Computed values

formula; space group; system; functional; remark; result; measured
Sc3RhPd2Ga3(10-10) slab; P-62m, #189; t_film = 12.6 Å; BEEF-vdW; doubtful: it includes the strain energy of another functional's geometry; E_surf 1.50 J m-2; -
MgSO4(110) slab; I41/amd, #141; t_film = 7.0 Å; HISS; -; VBM depth below vacuum 9.98 eV; -
Zr5Te6; P-3m1, #164; Sn_Zr center (site 4 of 4), 1 out of 15; DFT-HSE06; doubtful: it includes the strain energy of another functional's geometry; substitution energy E_sub 2.76 eV; -
Ti3Co2Cu3; P-62m, #189; -; SevenNet-l3i5 (machine-learned potential); doubtful: it relaxed to a cell whose proportions differ from the given one's by over 8%; "second-order elastic constant C44 55.33 GPa; Poisson's ratio (Voigt–Reuss–Hill average) 0.348; polycrystalline longitudinal sound velocity 5.536 km s⁻¹; S-wave velocity of the polycrystalline material 2.674 km s⁻¹; Debye temperature (elastic) 375.1 K"; -
MnTe2; P-3m1, #164; -; r²SCAN+rVV10; without LO-TO splitting; highest optical phonon frequency at Γ 232 cm^-1; MnTe2 (Pa-3): highest zone-centre phonon = 183 cm⁻¹ (single crystal, polarised Raman scattering)
ScAgH4Cr2O10; P-1, #2; vanadium atom occupying a chromium lattice site, 1 out of 6; DSH; doubtful; calculated largest eigenvalue gap in the neighborhood of the Fermi level 2.845 eV; -
CoPdZn2(110) slab; P4/mmm, #123; t_film = 8.2 Å; DFT-r2SCAN; -; E_surf 1.31 J m-2; -
Hf3S2Se2Te2; C2, #5; 2D slab, 1 ML; mBEEF; -; electron affinity (EA) 5.11 eV; -
Zn3Al; I4/mmm, #139; In_Al center, 1 out of 8; DFT-HSE06; -; substitution energy E_sub 0.24 eV; -
Y2Ru3CoSi4; P-4m2, #115; neutral V_Ru center (site 2 of 3), 30-atom cell, μi = μi(pure element); BEEF-vdW; doubtful: it includes the strain energy of another functional's geometry; formation energy E_f 2.36 eV; -
WMoGeSi3(010) slab; Cmcm, #63; t_film = 4.0 Å; DFT-r2SCAN; -; density of states within about 0.2 eV of the Fermi energy 0.903 states/eV per atom; -
EuCoRuSi2; I-4m2; -; DFT-r2SCAN; -; average volume per atom 16.4 Å^3/atom; -
Hf3Zr5In2Bi2; Imm2, #44; -; vdW-DF3-opt1; doubtful: it includes the strain energy of another functional's geometry; ΔE_mix vs. Cmmm Hf4InBi and Cmmm Zr4InBi 0.608 meV atom⁻¹; -
Rb2In2SeS3; Pm, #6; -; DFT-r2SCAN; doubtful; orientationally averaged effective hole mass (harmonic average) 0.853 m₀; -
Rh7Co2; P-31m, #162; -; optB86b-vdW; "not the ground state; doubtful: it includes the strain energy of another functional's geometry"; heat of formation 0.06 eV/atom; -
ScTiPd6; P4/mmm, #123; -; r²SCAN+rVV10; doubtful; density of states within about 0.4 eV of the Fermi energy 0.531 states/eV per atom; -
VNiGe(001) slab; Pnma, #62; t_film = 3.5 Å; DFT-r2SCAN; -; "average distance from each atom to its closest neighbor 2.322 angstrom; slab thickness between the outermost nuclei 2.468 angstrom; separation of the closest pair of atoms 2.294 angstrom"; -
VSn2S6; R-3, #148; 2D slab, 1 ML; DFT (LDA); -; calculated bandgap 0.00 eV; -
Pt4Pd4Zn(110) slab; I4/mmm, #139; t_film = 11.6 Å; DFT-PBEsol; -; density of states within about 0.2 eV of the Fermi energy 1.204 states/eV per atom; -
YMn3Al2Ga2O12; C2/m; -; DFT-HSE06; not the ground state; "ρ_calc 5.563 g/cm³; average distance from each atom to its closest neighbor 1.935 angstrom; unit-cell parameter a 10.24 angstrom; unit-cell parameter b 7.253 angstrom; unit cell dimension c 7.252 angstrom; cell angle beta (conventional cell) 134.9 °"; -
ZnSe(11-20) slab; R3m, #160; t_film = 8.0 Å; DFT-r2SCAN; -; E_surf 0.39 J m-2; ZnSe (F-43m): surface energy = 0.6 J/m² ((110) face, fracture energy, fracture experiments)
Cd3HgAs8; C222, #21; -; DFT-HSE06; doubtful; calculated bandgap 0.60 eV; -
kesterite-type Cu2ZnSnS4; -; Rh_Sn center, 1 out of 4; DSH; doubtful: the step to a band edge, which was taken from another method's bands, may not hold here; calculated electronic gap between occupied and empty levels 0.000 eV; -
NiAu2Sb6; P-31m, #162; -; DFT-PBEsol; -; lowest ω_opt(Γ) (< 0 if imaginary) 52.48 cm^-1; -